DFT results

We ran HSE06 on Li4MgZr3N6 (space group Cm) and found that its theoretical minimum direct band gap is 3.38 eV and its theoretical SOC-corrected band gap is 2.88 eV.
When LiBi3O3SIF (space group P2_1/m) is calculated with HSE06, the theoretical minimum direct band gap is 2.16 eV.
We ran HSE06 on ZnSnN2 (space group P-4m2) and found that its theoretical minimum direct band gap is 1.09 eV and its theoretical SOC-corrected band gap is 1.09 eV.
When RaCd2As2 (space group P-3m1) is calculated with HSE06, the theoretical minimum direct band gap is 0.71 eV.
When AlBO3 (space group C2/c) is calculated with r2SCAN, the theoretical minimum direct band gap is 7.72 eV.
When SnSi2P3 (space group P4/m) is calculated with HSE06, the theoretical minimum direct band gap is 1.75 eV.
When Bi3SbS6 (space group Pmc2_1) is calculated with HSE06, the theoretical minimum direct band gap is 1.87 eV.
When CuI (space group Pnma) is calculated with HSE06+D3, the theoretical minimum direct band gap is 2.71 eV, the theoretical SOC-corrected band gap is 2.52 eV, the volumetric mass density is 6.32 g cm⁻³ and the signed distance to the hull of all other phases (positive above) is 21 meV/atom. In experiments on CuI (F-43m), the band gap is 2.95 eV and the density is 5.62 g/cm³ (288 to 298 K). In experiments on CuI (γ, F-43m), the band gap is 3.1 eV (direct).
We ran HSE06+D3 on AgHg2InTe4 (space group I-42m) and found that its theoretical minimum direct band gap is 0.58 eV, its theoretical SOC-corrected band gap is 0.31 eV, its volumetric mass density is 7.16 g cm⁻³ and its signed distance to the hull of all other phases (positive above) is 5 meV/atom.
When Cs3CuMgSF4 (space group P2_1/m) is calculated with HSE06, the theoretical minimum direct band gap is 3.23 eV.
We ran HSE06 on Rb2CuVTe2Se2 (space group C2/c) and found that its theoretical minimum direct band gap is 1.79 eV.
We ran HSE06 on Cs2LiCuMg2Te4 (space group C222) and found that its theoretical minimum direct band gap is 3.01 eV and its theoretical SOC-corrected band gap is 2.69 eV.
When Y2GeTe4 (space group R-3m) is calculated with HSE06, the theoretical minimum direct band gap is 1.68 eV and the theoretical SOC-corrected band gap is 1.41 eV.
We ran HSE06 on Mg4As2O (space group I4/mmm) and found that its theoretical minimum direct band gap is 2.26 eV and its theoretical SOC-corrected band gap is 1.82 eV.
When TlHfO(AsO4) (space group P4_1) is calculated with HSE06, the theoretical minimum direct band gap is 5.54 eV and the theoretical SOC-corrected band gap is 5.28 eV.
When β-BBO (BaB2O4) is calculated with HSE06, the theoretical minimum direct band gap is 6.78 eV.
We ran HSE06 on CaAg3Nb11O30 (space group R3) and found that its theoretical minimum direct band gap is 3.12 eV and its theoretical SOC-corrected band gap is 2.71 eV.
We ran r2SCAN on Bi2Mo3O12 (space group Pbcn) (no spin) and found that its theoretical minimum direct band gap is 3.63 eV. Experiment gives Bi2Mo3O12 (P21/c) a band gap of 2.88 eV.
When LiVO3·H2O (space group P1) is calculated with HSE06, the theoretical minimum direct band gap is 4.15 eV.
When CdZnO2 (space group P41212) is calculated with HSE06, the theoretical minimum direct band gap is 1.62 eV, the theoretical SOC-corrected band gap is 1.62 eV, the volumetric mass density is 6.00 g cm⁻³ and the signed distance to the hull of all other phases (positive above) is 35 meV/atom.
When AgGaP2S6 (space group Pbca) is calculated with HSE06, the theoretical minimum direct band gap is 3.33 eV.
When LiCu3AlSbO6 (space group P312) is calculated with HSE06, the theoretical minimum direct band gap is 2.58 eV and the theoretical SOC-corrected band gap is 2.51 eV.
We ran HSE06 on Cs2Pb2O3 (space group I2_13) and found that its theoretical minimum direct band gap is 2.46 eV.
We ran HSE06 on CaMgZn2(NH2)3F5 (space group P1) and found that its theoretical minimum direct band gap is 4.90 eV, its volumetric mass density is 2.12 g cm⁻³ and its signed distance to the hull of all other phases (positive above) is 117 meV/atom.